According to DFT (r2SCAN), Ta8Co2AlGa (P422) (-1% biaxial strain in the (001) plane) has a DOS near E_F (about ±0.4 eV) of 0.729 states/eV per atom, a strain energy per atom of 4.522 meV atom⁻¹ and a mean biaxial stress (tension positive) of -4.497 GPa. According to PET-MAD-S 1.6 (machine-learned potential), W₅NbAl₂ (Cmmm, No. 65) (remark: without LO-TO splitting) has a highest Γ-point phonon frequency of 337 cm-1. According to SCAN+rVV10, Hg₂Ge₂SeS (Fmm2, No. 42) (remark: doubtful: it includes the strain energy of another functional's geometry) has a configurational energy (Pmm2 ordering taken as zero) of -3.481 meV atom⁻¹. According to WC, IrBa₂O₄ (I4/mmm, No. 139) (biaxially strained by +2% in the (001) plane) has a DOS near E_F (about ±0.2 eV) of 0.605 states/eV per atom. At the MACE-MPA-0 (machine-learned potential) level, InScO₃ (P6₃/mmc, No. 194) shows a mean atomic volume of 13 A^3/atom. At the HSE06+BSE level, RbAgPtF6 (P312) shows a photon energy of the first optically allowed exciton resonance of 1.914 eV. According to HSE12s, HfVS₄ (I4̄, No. 82) (opposite spins on successive (101) layers) has a largest single-site spin moment (m_max) of 1.096 μ_B. According to DFT-PBEsol, CoPd4Ni2Cu (P4mm) (+1% biaxial strain in the (001) plane) has a DOS near E_F (about ±0.2 eV) of 1.229 states/eV per atom, a spin polarization ratio near the Fermi energy of -68.33 %, a largest single-site spin moment (m_max) of 2.002 μ_B, a strain energy per atom of 1.420 meV atom⁻¹ and a mean biaxial stress (tension positive) of 1.687 GPa. At the r2SCAN-L level, AlZn₅Ag₂ (Pbam, No. 55) (biaxially strained by +2% in the (010) plane) shows a DOS near E_F (about ±0.4 eV) of 0.295 states/eV per atom. At the DFT (r2SCAN) level, ZnCu₂GeTe₄ (Ama2, No. 40) (+1.5% uniaxial strain parallel to [010]) shows a computed E_gap of 0.0 eV. According to optB88-vdW, PdTiTe₄ (Cm, No. 8) has a computed E_gap of 0.0 eV. At the PET-OMat-S (machine-learned potential) level, Zn₄PbSSe₄ (I4̄m2, No. 119) shows an elastic tensor component C11 of 80.78 GPa, an elastic tensor component C12 of 22.86 GPa, an elastic tensor component C13 of 42.87 GPa, an elastic tensor component C33 of 78.51 GPa and an elastic tensor component C44 of -335.2 GPa. According to rVV10, C₇H₇ClO₄ (P1̄, No. 2) (remark: doubtful) has an effective mass of electrons of 6.83 m₀. According to HISS, CH4N2S (P21/c) (at 2 GPa) has a computed E_gap of 5.9 eV. According to DFT (r2SCAN), CuAuTe (Cmcm, No. 63) has a mass per unit volume of 9.378 g cm⁻³, an average nearest-neighbor distance of 2.604 Å, a lattice constant a of 4.205 Å, a lattice parameter b of 8.237 Å, a c lattice constant of 7.937 Å and a Te-site bond length averaged over the 5 nearest neighbours of 2.607 Å. According to vdW-DF, Bi2Te3-type indium(III) telluride has a mean atomic volume of 35 A^3/atom. In experiments on In2Te3 (F-43m), the volume is 35.18 Å³/atom (diffraction).